BaLaAgS3 (Pnma), (012) surface / r²SCAN+rVV10 / specific surface energy 0.75 J/m²
Zr5Co4Ni (#123) / DFT-r2SCAN / bulk modulus K 135 GPa
TCNE (#14), (30-2)-oriented surface / r²SCAN+D4 / specific surface energy 0.15 J/m²
In24Sn5 (#217) / DFT-r2SCAN / total magnetic moment per atom 0.00 μB/atom
antiperovskite Sr3SnO (#221) / r²SCAN+rVV10 / ΔE_f -1.74 eV per atom
YAlTeO6 (#163) / DFT-r2SCAN / G 86 GPa / elastic modulus 220 GPa
CaPd3O4 (#223), (211)-oriented surface, alternative slab cut / DFT-r2SCAN / specific surface energy 1.77 J/m²
Sr4CoSbO8 (#65), (201)-oriented surface / DFT-r2SCAN (remark: may be polar) / specific surface energy 1.04 J/m²
HfCoSn (#189) / DFT-r2SCAN / maximum on-site magnetic moment 1.24 Bohr magnetons / J_s 0.00 T / modulus of the electron spin polarization P(E_F) 0.00 % / energy change from FM to the most stable non-FM ordering -73 meV per magnetic atom
barium metasilicate (#2) / G0W0 with the Bethe-Salpeter equation (from r²SCAN) / calculated optical gap E_opt from G_0W_0 plus the Bethe-Salpeter equation 6.45 eV / energy of the lowest-lying direct excitonic state at the G₀W₀+BSE level 6.45 eV / calculated exciton binding energy E_b accounted for in the optical band gap 0.70 eV
MgAgBi (#216), (210)-oriented surface / r²SCAN+rVV10 / specific surface energy 0.76 J/m²
SrCaSi (#62), (100)-oriented surface / DFT-r2SCAN / specific surface energy 0.69 J/m²
GaTeCl (#58) / optB86b-vdW / total magnetic moment per atom 0.00 μB/atom
Cu6Sn5 (C2/c) / DFT-r2SCAN / G 44 GPa / elastic modulus 113 GPa [experimental value: shear modulus 32.68 GPa (293 K, from Young's modulus and Poisson's ratio measured in compression), Young's modulus 85.56 GPa (293 K, static compression test)]
K3BAs2 (#15) / DFT-HSE06 / calculated band-gap energy 2.03 eV
MnTeO3 (Pnma) / r²SCAN+U / bulk modulus K 86 GPa
FeCo3B4 (Pm) / DFT-r2SCAN / bulk modulus K 294 GPa
chalcopyrite cadmium germanium phosphide (#122) / r²SCAN+rVV10 / mass per unit volume 4.62 g/cc / decomposition energy ΔE_d (compound minus competing phases) -24 meV atom⁻¹ / cohesive energy 3.28 eV per atom [experimental value: density 4.48 g/cm³ (chalcopyrite)]
Y3Ir7B2 (#166) / the RPA on formation and cohesion (on r²SCAN's orbitals) / E_coh (RPA) 6.98 eV per atom / ACFDT-RPA formation energy -0.755 eV per atom
YSbS4 (#2) / DFT-HSE06 / calculated band-gap energy 2.38 eV
ScCu4Sn (#216) / the RPA on formation and cohesion (on r²SCAN's orbitals) (remark: from white Sn) / ACFDT-RPA formation energy -0.239 eV per atom
SrIr4Si3 (#123) / DFT-r2SCAN / calculated band-gap energy 0.00 eV
rubidium hexafluoroniobate (#148) / DFT-r2SCAN / G 10 GPa / elastic modulus 25 GPa
Ni7(PO4)6 (#2) / r²SCAN+U+rVV10 (remark: the magnetic order is undecided) / maximum on-site magnetic moment 1.69 Bohr magnetons / J_s 0.30 T / modulus of the electron spin polarization P(E_F) 100 % / energy change from FM to the most stable non-FM ordering 2 meV per magnetic atom